DFT results

W2Pb2S5Se3 (space group P3m1) | r²SCAN+rVV10 | a-axis length: 3.570 Å | length of lattice vector c: 24.27 Å | crystallographic density Dx: 7.311 g/cc | average distance from each atom to its closest neighbor: 2.588 Å | minimum first-shell distance around W: 2.476 Å | longest center-to-vertex distance in the W coordination polyhedron: 2.581 Å
PdUSb₂ (space group No. 129) | PBEsol+D3(BJ) | E_form: -0.40 eV atom⁻¹
TiCaP₂O₈ (space group No. 12), biaxially strained by +3.6% in the (100) plane | mTASK | median energy of optical excitations: 11.34 eV
SrLi₂GeS₃Se (space group No. 8), with the lattice vectors of Li₂BaGeS₃Se | HSE06 hybrid DFT | computed Eg (direct): 3.069 eV | reciprocal of the direction-averaged inverse hole effective mass: 0.880 m₀
AgSr₅ (space group No. 123), ε_biax = +2% in the (100) plane, all other strains zero | GGA-PBEsol | computed bandgap: 0.00 eV
Re₂Ba₆N₆O (space group No. 148), biaxially strained by -0.8% in the (0001) plane | SOGGA | D(E) averaged from about 0.4 eV below to about 0.4 eV above EF: 0.552 states/eV per atom | largest on-site spin moment: 0.000 μB
InB₃P₃As (space group No. 8), biaxially strained by +0.5% in the (001) plane | PET-OMat-S (machine-learned potential) | average volume per atom: 15.6 Å³ per atom
B20 cobalt monogermanide (space group No. 198), biaxially strained by +0.75% in the (111) plane | optPBE-vdW | computed bandgap: 0.00 eV [observed: unstrained CoGe (P213): band gap = 0 eV (metallic, no gap)]
In6BAs7 (space group R3m) | PET-MAD-S 1.6 (machine-learned potential) | isotropic shear modulus μ (Hill approximation): 23.83 GPa | VRH-averaged elastic modulus E: 62.91 GPa | elastic constant C11: 85.23 GPa | elastic constant C12: 46.38 GPa | elastic constant C13: 34.75 GPa | elastic constant C33: 125.8 GPa
Pt₂Ta₃ (space group No. 139) | EAM (force field) (remark: doubtful: it relaxed to a cell whose proportions differ from the given one's by over 8%) | elastic constant C44: 78.90 GPa | Hill-averaged Poisson ratio: 0.379 | polycrystalline longitudinal elastic wave velocity vl: 3.810 km/s | polycrystalline shear wave velocity: 1.683 km/s | Debye temperature derived from elastic moduli: 218.5 K
Cu3AlGa2Te6 (space group Cm), Cm order with 40% unlike pairs | GGA-PBEsol | average volume per atom: 26.9 Å³ per atom
USbBi (space group No. 129) | GGA-PBEsol | magnetization M: 0.66 μB/atom